{"compound": "RbBO2", "space_group": "R-3c", "expt.": "formation enthalpy -974.9 kJ/mol (298 K)", "method": "BEEF-vdW, with its ensemble's spread", "formation energy [eV atom⁻¹]": -2.30}
{"compound": "zinc manganese oxide", "space_group": "I4_1/amd, no. 141", "expt.": "volume 10.80 Å³/atom (diffraction)", "method": "revTPSS", "V/N [A^3/atom]": 10.8}
{"compound": "fcc elemental rhodium", "expt.": "bulk modulus 264.78 GPa (298 K)", "method": "rev-vdW-DF2", "bulk modulus B_0 [GPa]": 274}
{"compound": "zinc-blende copper monoiodide", "expt.": "zone-centre LO phonon 147 cm⁻¹ (zinc blende, 190 K, Raman)", "method": "B3LYP", "highest zone-center phonon frequency with LO-TO splitting [1/cm]": 128, "ω_LO(q → 0) [1/cm]": 128}
{"compound": "tetragonal barium dioxide", "space_group": "I4/mmm, no. 139", "expt.": "a = 5.351 Å (tetragonal)", "method": "HSEsol", "lattice constant a [Å]": 3.763, "c lattice constant [Å]": 6.739}
{"compound": "Ba2V2Te2O11", "space_group": "P2_1/m, no. 11", "system": "based on the r2SCAN crystal structure", "method": "HISS", "theoretical band-gap energy [eV]": 5.14}
{"compound": "CeNiC2", "space_group": "Amm2, no. 38", "method": "revPBE+D3", "formation energy [eV atom⁻¹]": -0.20}
{"compound": "orthorhombic diantimony triselenide", "expt.": "smallest direct gap 1.22 eV", "method": "OFR2", "theoretical minimum direct band gap [eV]": 0.94}
{"compound": "barium sulphate", "space_group": "Pnma, no. 62", "method": "vdW-DF2", "theoretical minimum direct band gap [eV]": 5.77}
{"compound": "Na2Zn3(SeO3)4", "space_group": "C2/c, no. 15", "method": "revTPSS", "formation energy [eV atom⁻¹]": -1.16}
{"compound": "elemental lead", "space_group": "Fm-3m, no. 225", "expt.": "a = 4.949 Å (fcc)", "method": "AM05", "lattice constant a [Å]": 4.945}
{"compound": "caesium iodate", "space_group": "R3m, no. 160", "expt.": "a = 6.605 Å", "method": "rVV10", "lattice constant a [Å]": 6.574, "c lattice constant [Å]": 8.101}
{"compound": "A15 Nb3Pb", "expt.": "formation enthalpy -41.6 kJ/mol (high-temperature direct synthesis calorimetry)", "method": "revPBE", "formation energy [eV atom⁻¹]": 0.13}
{"compound": "green phase Y-211", "method": "r2SCAN+D4", "remark": "in its own antiferromagnetic order", "magnetic moment per atom [μ_B/atom]": 0.00}
{"compound": "potassium trihydrogen selenite", "space_group": "Pbcn, no. 60", "method": "revTPSS", "V/N [A^3/atom]": 14.7}
{"compound": "A15 V3Ge", "method": "r2SCAN", "magnetic moment per atom [μ_B/atom]": 0.13}